As measured, ScRh3 (Pm-3m) has a = 3.9 Å (diffraction). When ScRh3 (Pm-3m) is calculated with SCAN, the a-axis length is 3.882 Å.
When cubic perovskite BaIrO3 is calculated with GGA-PBE, the E_f is -1.5 eV per atom.
When SrGa2O4 (P21/c) is calculated with r2SCAN0, the ε∞ is 2.91.
We ran diffusion Monte Carlo on CaC2 (I4/mmm) (on the r2SCAN structure) and found that its crystal cohesive energy is 5.86 eV per atom.